{"formula": "VFe", "sg": "Pm-3m", "xc": "DFT-LDA", "net spin moment [μB per atom]": 0.35, "experimental value": "saturation moment per atom = 0.49 μB (CuZn type, 0 K, ordered state)"}
{"formula": "Ni₂CuZn", "sg": "#12", "xc": "GGA-PBEsol", "net spin moment [μB per atom]": 0.02}
{"formula": "Cu₂MnZrTe₄", "sg": "#42", "xc": "BEEF-vdW", "net spin moment [μB per atom]": 0.00}
{"formula": "hexagonal tricobalt nitride", "case": "-2.25% biaxial strain parallel to (112̄0), zero out-of-plane strain", "xc": "AM05", "net spin moment [μB per atom]": 0.54}
{"formula": "CaReBr₅Cl", "sg": "#1", "xc": "DFT-LDA", "remark": "not the ground state", "net spin moment [μB per atom]": 0.38}
{"formula": "CePtIn₃", "sg": "#107", "xc": "GGA-PBEsol", "net spin moment [μB per atom]": 0.13}
{"formula": "antiperovskite tetracobalt nitride", "case": "+1.6% equibiaxial strain in (001)", "xc": "rVV10", "net spin moment [μB per atom]": 1.27}
{"formula": "CuAu-type MnRh", "xc": "r2SCAN meta-GGA", "net spin moment [μB per atom]": 2.09}
{"formula": "CuCl3", "sg": "C2/m", "case": "-1.2% uniaxial strain along [001]", "xc": "r²SCAN+D4", "net spin moment [μB per atom]": 0.00}
{"formula": "Sc3Ti3In2", "sg": "Amm2", "xc": "BEEF-vdW", "net spin moment [μB per atom]": 0.29}
{"formula": "VF₂Cl₂", "sg": "#13", "xc": "HISS", "net spin moment [μB per atom]": 0.20}
{"formula": "CNTS", "sg": "#82", "xc": "PBEsol+SOC", "net spin moment [μB per atom]": 0.15}
{"formula": "HfMn₃P₂", "sg": "#107", "case": "in the HfTi₃P₂ lattice", "xc": "r2SCAN meta-GGA", "net spin moment [μB per atom]": 1.59}
{"formula": "Fe₃GaAl₂", "sg": "#123", "case": "-3.6% biaxial strain parallel to (001), zero out-of-plane strain", "xc": "AM05", "net spin moment [μB per atom]": 0.33}
{"formula": "ScCo₂Zr", "sg": "#225", "xc": "r2SCAN meta-GGA", "net spin moment [μB per atom]": 0.30}
{"formula": "Pd₄Ni", "sg": "#139", "case": "uniaxial strain ε = -2% along [110]", "xc": "r²SCAN-L", "net spin moment [μB per atom]": 0.42}
{"formula": "Mn2CoSn", "sg": "F-43m", "xc": "optB88-vdW", "net spin moment [μB per atom]": 1.85, "experimental value": "saturation moment per atom = 0.745 μB (polycrystal, 5 K, SQUID)"}
{"formula": "iron monoaluminide", "sg": "#74", "case": "+3% biaxial strain parallel to (001), zero out-of-plane strain", "xc": "GGA-PBEsol", "net spin moment [μB per atom]": 0.94}
{"formula": "BaVNiAs₂", "sg": "#119", "case": "in the BaVNiP₂ lattice", "xc": "HSE06 hybrid DFT", "net spin moment [μB per atom]": 0.23}
{"formula": "PdNiAgSn", "sg": "#119", "case": "in the PdNiCuSn lattice", "xc": "GGA-PBEsol", "net spin moment [μB per atom]": 0.00}
{"formula": "Sc₃Rh₃Fe₂CoCd₃", "sg": "#44", "xc": "GGA-PBEsol", "net spin moment [μB per atom]": 0.33}
{"formula": "NbCo₄Ag", "sg": "#216", "xc": "rMS-RPBEl", "net spin moment [μB per atom]": 0.79}
{"formula": "PdNiSn", "sg": "#131", "case": "in the CuNiSn lattice", "xc": "r2SCAN meta-GGA", "net spin moment [μB per atom]": 0.00}
{"formula": "caesium hexafluoroosmate(V)", "sg": "#166", "case": "shear strain of +1.2% between the [11̄00] and [112̄0] directions", "xc": "r2SCAN meta-GGA", "net spin moment [μB per atom]": 0.38}
{"formula": "CoNi₃", "sg": "#166", "xc": "GGA-PBEsol", "net spin moment [μB per atom]": 0.86, "experimental value": "Co0.25Ni0.75 (alloy, Fm-3m): saturation moment per atom = 0.89 μB"}
{"formula": "L12 Fe₃Ge", "case": "uniaxial strain ε = -3% along [111]", "xc": "r2SCAN meta-GGA", "net spin moment [μB per atom]": 1.94, "experimental value": "unstrained Fe3Ge (cubic L1_2 (ε1), Pm-3m): saturation moment per atom = 1.65 μB (0 K)"}
{"formula": "CoCu₂", "sg": "#12", "case": "in the IrCu₂ lattice", "xc": "r2SCAN meta-GGA", "net spin moment [μB per atom]": 0.64}
{"formula": "VRuIrGa", "sg": "#216", "xc": "PBEsol+SOC", "net spin moment [μB per atom]": 0.24}
{"formula": "V₂S₃Se", "sg": "#6", "case": "in the Mo₂S₃Se lattice", "xc": "HSE06+D3(BJ)", "net spin moment [μB per atom]": 0.33}
{"formula": "Mn₂InGa", "sg": "#123", "xc": "AM05", "net spin moment [μB per atom]": 1.25}
{"formula": "L12 CrPt₃", "xc": "v2-sregTM", "net spin moment [μB per atom]": 0.69, "experimental value": "saturation moment per atom = 0.545 μB (Cu3Au type, 0 K, ordered state)"}
{"formula": "VMoF₆", "sg": "#148", "case": "uniaxial strain ε = +1.5% along [112̄0]", "xc": "HSE06 hybrid DFT", "net spin moment [μB per atom]": 0.62}